First-principles data

Calculations on cesium silver oxide (CsAgO) (I4/mmm, tetragonal) with HSE06@PBE yield a calculated energy band gap of 2.94 eV.
Calculations on NiCu2 (I4/mmm) (-0.8% biaxial strain in the (001) plane) with PET-MAD-S 1.6 (machine-learned potential) yield a volume per atom of 11.0 Å³ per atom.
Calculations on rocksalt NaI with revPBE yield a volume per atom of 37.3 Å³ per atom. Experimentally, NaI (Fm-3m) has a volume of 33.90 Å³/atom (diffraction).
With PET-OMat-S (machine-learned potential), we obtain for indium gallium antimonide (In2GaSb3) (I-4m2, tetragonal) (+2% (001) biaxial strain) a volume per atom of 34.9 Å³ per atom.
With WC, we obtain for MnVAsBi (P3m1, trigonal) a magnetization M of 0.94 μB per atom.
Calculations on iron tungsten molybdenum oxide (Fe2WMoO8) (P2, monoclinic) with PET-OMat-S (machine-learned potential) yield a lowest optical-branch frequency at the BZ center (negative for an imaginary mode) of 104.1 1/cm.
Calculations on tantalum niobium carbide (TaNb2C3) (C2/m, monoclinic) (ordered, space group C2/m, 39% unlike pairs) with r2SCAN meta-GGA yield a DOS within ~0.4 eV of EF of 0.396 states/eV per atom and a total energy with respect to the C2/m configuration with 44% unlike-atom pairs of 0.291 meV/atom.
With PET-OMAD-S (machine-learned potential), we obtain for sodium lithium aluminum selenide (NaLiAl2Se4) (P4/mmm, tetragonal) (remark: without LO-TO splitting) an ω_max(Γ) of 341 1/cm.
Calculations on the Ir-Cu-Al compound IrCuAl6 (P-6m2, hexagonal) (pressure: 2.5 GPa) with GGA-PBEsol yield a volume per atom of 15.0 Å³ per atom.
With SevenNet-l3i5+D3(BJ) (machine-learned potential), we obtain for Zn2SSe (R3m) (at 3 GPa) a volume per atom of 20.3 Å³ per atom.
With GLLB-SC, we obtain for rubidium scandium hafnium oxide (RbScHf2O6) (Amm2, orthorhombic) (pressure: 7.5 GPa) an electron band mass of 1.78 m_e.
Calculations on tantalum niobium oxide (Ta3NbO10) (Pm, monoclinic) (-1% uniaxial strain parallel to [010]) with GGA-PBE yield a longest center-to-vertex distance in the Nb coordination polyhedron of 2.260 Å and an average strain perpendicular to the loading direction of 0.127 %.
With GGA-PBEsol, we obtain for scandium aluminum nitride (ScAlN2) (P4/mmm, tetragonal) an incompressibility of 227 GPa.
With r2SCAN meta-GGA, we obtain for AuCu5Sn4Bi2 (Cm) (-2.25% biaxial strain in the (001) plane) a DOS within ~0.4 eV of EF of 0.361 states/eV per atom and an average in-plane stress (σxx + σyy)/2 (tensile > 0) of -3.567 GPa.
Calculations on hafnium zirconium oxide (Hf3ZrO8) (P-42m, tetragonal) (-2% uniaxial strain parallel to [001]) with DFT-LDA yield a strain energy per atom of 5.108 meV/atom and an axial stress under uniaxial loading (tensile positive) of -7.478 GPa.
Calculations on potassium lanthanum titanium oxide (KLaTi2O6) (Amm2, orthorhombic) (pressure: 2 GPa) with HSEsol yield a calculated lowest direct bandgap of 3.655 eV.
Calculations on Pt2Ru2GeSi3 (Pm, monoclinic) (+3% (001) biaxial strain) with PET-OMAD-S (machine-learned potential) yield a strain energy per atom of 24.19 meV/atom and an average in-plane stress (σxx + σyy)/2 (tensile > 0) of 8.575 GPa.
Calculations on tetragonal BaTiO3 (P4mm) with GLLB-SC yield a calculated energy band gap of 3.84 eV. In the lab, it shows a band gap of 3.3 eV (tetragonal).
Calculations on the Fe-Co compound Fe3Co (Cmmm, orthorhombic) (-1.5% uniaxial strain parallel to [010]) with DFT-LDA yield a DOS within ~0.2 eV of EF of 0.881 states/eV per atom, a Fermi-surface average of vF of 3.151 10⁵ m/s, a spin polarisation in the vicinity of the Fermi level of -16.05 % and a highest spin magnetic moment among all atomic sites of 2.471 Bohr magnetons.
With r2SCAN meta-GGA, we obtain for lead selenide (PbSe) (P63/mmc, hexagonal) a calculated energy band gap of 1.48 eV. As measured, PbSe (cubic, Fm-3m) has a band gap of 0.28 eV (298 K).
Calculations on hafnium titanium molybdenum silicide (HfTi2MoSi4) (Pmm2, orthorhombic) with GGA-PBE yield a formation enthalpy of -0.40 eV per atom.
With DFT-LDA, we obtain for Ta2Si (I4/mcm) (-1% biaxial strain in the (100) plane) a total density of states (TDOS) at EF of 0.528 states/eV per atom, a strain energy per atom of 3.370 meV/atom and an average in-plane stress (σxx + σyy)/2 (tensile > 0) of -3.676 GPa.
With vdW-DF-C09, we obtain for hafnium zirconium tin sulfide (Hf2ZrSnS8) (P2/m, monoclinic) a volume per atom of 21.8 Å³ per atom.
With PBE+D3(BJ), we obtain for NbMoS3Se (P3m1, trigonal) a ρ of 5.430 g/cm³, a mean nearest-neighbour distance of 2.454 Å, a lattice parameter a of 3.251 Å, a unit-cell edge length c of 24.33 Å and a Nb-site bond length averaged over the 6 nearest neighbours of 2.509 Å.